DFT results

r2SCAN+rVV10 predicts that BaLiAs (space group P-6m2, No. 187) has a valence-band DOS effective mass of 0.573 m_e, an energy separation to the next band at the valence band maximum of 0.51 eV, a contrast in directionality between electrons and holes of 1.7 and a larger of the average electron and hole effective masses of 0.28 m_e. DFT (r2SCAN) gives SmNbO4 (space group C2/c) (remark: without LO-TO splitting) a highest phonon wavenumber at q = 0 (without LO–TO splitting) of 811 cm-1. As measured, it has a highest zone-centre phonon of 808.7 cm⁻¹ (polycrystal, Raman). hybrid DFT (HSE06) predicts that LuNbO4 (space group I41/amd) has a computed band gap of 5.6 eV. r2SCAN+D4 predicts that AcTeBr (space group Pmmn) has a computed band gap of 2.5 eV.